hexagonal diamond silicon
functional: revPBE
cell volume per atom: 21 A^3/atom
observed: Si (Fd-3m): volume = 20.02 Å³/atom (298 K, diffraction)

shandite-type Pd3Pb2S2, uniaxial strain ε = +1% along [11-20]
functional: DFT (PBE)
cell volume per atom: 22 A^3/atom

SrFe2HfO6 (Imm2)
functional: SevenNet-0 (machine-learned potential)
remark: not the ground state
cell volume per atom: 12 A^3/atom

tetragonal Ga3P2Sb (I-4m2, no. 119), (110) plane strained biaxially by -3%
functional: DFT (PBE)
cell volume per atom: 23 A^3/atom

Ti2CO (P-6m2)
functional: DFT (PBE)
cell volume per atom: 10 A^3/atom

hexagonal cesium magnesium chloride (P6_3/mmc, no. 194), (0001) plane strained biaxially by -3%
functional: revTPSS
cell volume per atom: 28 A^3/atom

tetragonal cobalt(II) fluoride (P4_2/mnm, no. 136)
functional: DFT (PBEsol)
cell volume per atom: 11 A^3/atom
observed: volume = 11.68 Å³/atom (diffraction)

tetragonal ditantalum silicide (I4/mcm, no. 140), (001) plane strained biaxially by +1%
functional: DFT (PBEsol)
cell volume per atom: 16 A^3/atom